Formula  Symmetry  Method  Volume [Å³/atom]  measured
NbNiGe  Pnma  r²SCAN  14.1  -
Ag₂Al  Pnma  r²SCAN  16.5  -
PbPo(BO3)2  R-3  r²SCAN  13.4  -
PdCu₂  I4/mmm  PBEsol  12.4  -
KLaO₂  R3̄m  HSE06  18.6  volume = 18.49 Å³/atom (diffraction)
NaCuO₂ (sodium cuprate(III))  Cmcm  r²SCAN  12.9  NaCuO2 (C2/m): volume = 11.45 Å³/atom (diffraction)
Zr₆ReSb₂  P6̄2m  PBEsol  21.2  -
KI (potassium iodide)  Cmcm  r²SCAN+rVV10  40.3  KI (Fm-3m): volume = 44.09 Å³/atom (diffraction)
ScZr₂O₅Br  P2₁/c  r²SCAN+D4  14.0  -
Zn3ScAlO6  R3m  r²SCAN  11.2  -
Mg2NiH4  Fddd  r²SCAN  9.2  Mg2NiH4 (C2/m): volume = 9.81 Å³/atom (diffraction)
HfGe2O6  P-31m  r²SCAN+rVV10  10.3  -
TiCoGe  P-62m  PBEsol  13.3  -
CsHgAs  C2/m  r²SCAN  37.8  -
BaTaO2N  Pmc21  r²SCAN  14.1  -
Sn₂ClF₃  P2₁3  r²SCAN  20.0  Sn2ClF3 (P212121): volume = 20.39 Å³/atom (diffraction)